Calculated properties

crystal & space group & case & observed & theory & remark & result \\
\hline
In$_3$PSb$_2$ & #156 & Ge on the Sb site (site 2 of 2), 12.5% Ge & - & PBEsol & - & density of states within about 0.4 eV of the Fermi energy 0.144 states/eV per atom \\
IrO$_2$ (iridium oxide) & #136 & - & - & r2SCAN & - & density of states within about 0.4 eV of the Fermi energy 0.464 states/eV per atom \\
antimonselite (antimony selenide) & - & two-dimensional (2D) nanosheet, 2 layers & Sb2Se3 (orthorhombic, Pbnm setting, Pnma): ionisation energy = 5.13 eV ((100) face, XPS valence band edge and secondary electron cut-off) & rev-vdW-DF2 & - & E$_{vac}$ − E$_{VBM}$ 5.21 eV \\
BrCl$_5$Na$_6$ & #12 & neutral Na vacancy (next to 1 Br and 5 Cl), 36-atom cell, from the pure elements & - & PBE+D4 & doubtful: it includes the strain energy of another functional's geometry & E$_{form}$ 4.80 eV \\
trigonal ordered GaTe$_{0.5}$Se$_{0.25}$S$_{0.25}$ & P3m1 & - & - & LDA & - & calculated width of the largest electronic gap close to E$_F$ 0.361 eV; calculated highest occupied to lowest unoccupied eigenvalue gap 0.361 eV \\
WMoSi4 & - & (010) film, about 8 Å thick ({001} on the underlying tetragonal axes) & - & PW91 & doubtful & density of states within about 0.2 eV of the Fermi energy 0.472 states/eV per atom \\
Cs2Ge2I2ClBr3 & P1 & - & - & LDA & - & density 4.687 g/cm³; mean NN distance 2.847 Å; cell length a 5.310 Å; lattice parameter b 5.612 Å; unit-cell parameter c 11.18 Å; average Cl nearest-neighbor distance 2.352 Å \\
Ag$_2$I$_4$InTl & #97 & - & - & PBEsol & - & density 6.851 g/cm³; mean NN distance 3.004 Å; cell length a 8.201 Å; unit-cell parameter c 7.515 Å; average distance from Tl to its 14 nearest neighbors 3.734 Å; average distance from In to its 14 nearest neighbors 3.734 Å \\